Zn2SnGeO6 (R3, rhombohedral) was studied in r2SCAN, where its reciprocal of the direction-averaged inverse hole effective mass equals 2.385 mₑ. Cd3CuO4 (C2/m, monoclinic) was studied in PBE, where its DOS within ~0.2 eV of EF equals 0.249 states/eV per atom, its spin polarization near the Fermi level equals -88.32 % and its largest local magnetic moment (spin contribution) equals 0.565 Bohr magnetons. Within r2SCAN+rVV10, 1T-TiS2 (biaxial ε∥ = +2%, (0001) plane) is found to have an E_strained − E_unstrained of 7.864 meV/atom and a mean in-plane stress σ∥ (positive = tensile) of 3.439 GPa. BaPd2P2 (P4/mmm) was studied in PBEsol, where its cell volume per atom equals 19.9 Å^3/atom. Pd (biaxial ε∥ = -1%, (110) plane) was studied in r2SCAN, where its cell volume per atom equals 14.9 Å^3/atom. Experimentally, unstrained Pd (Fm-3m) has a volume of 14.75 Å³/atom (diffraction). LiMnNbO4 (P4322) was studied in HSE03 (remark: not the ground state), where its magnetization M equals 0.71 μB per atom. Within PBE, ordered Mg0.5Hg0.5Se (P3m1, trigonal) is found to have a Voigt–Reuss–Hill shear modulus of 14.31 GPa, a modulus of elasticity (Hill average) of 38.69 GPa, a second-order elastic constant C11 of 64.92 GPa, a second-order elastic constant C12 of 37.26 GPa and a second-order elastic constant C13 of 29.15 GPa. Within PBEsol, ordered In0.2Al0.8P (R3m, rhombohedral) (+0.5% [0001] uniaxial strain) is found to have a cell volume per atom of 21.4 Å^3/atom. Within PBE, CaCrZn6Al3 (P6_3/mmc, hexagonal) is found to have an a-axis length of 7.152 angstrom and a c lattice constant of 8.690 angstrom. Within PBEsol, Ge7Si5 (Cm, monoclinic) (biaxial ε∥ = -1.2%, (001) plane) is found to have an E_strained − E_unstrained of 3.286 meV/atom and a mean in-plane stress σ∥ (positive = tensile) of -2.036 GPa. Cd6SSe2Te3 (P3m1, trigonal) was studied in r2SCAN, where its ρ_calc equals 5.505 g/cc, its mean nearest-neighbour distance equals 2.690 angstrom, its a-axis length equals 4.458 angstrom and its mean Cd-site bond distance (CN = 4) equals 2.735 angstrom. Within HSE06, Sr2ZrTiO6 (Fm-3m) is found to have a theoretical energy gap of 3.91 eV. Within RPBE, Mn2CoO3 (P-3m1) is found to have a largest local magnetic moment (spin contribution) of 4.407 Bohr magnetons. Within PBEsol, NiAs-type IrSn (P63/mmc) is found to have a lowest ω_opt(Γ) (< 0 if imaginary) of 105.0 cm^-1. BaSrHfTiO6 (F-43m) was studied in revPBE, where its conduction-band effective mass equals 0.69 mₑ. MnPtNi6 (Pmm2, orthorhombic) was studied in PBEsol, where its cell volume per atom equals 11.3 Å^3/atom.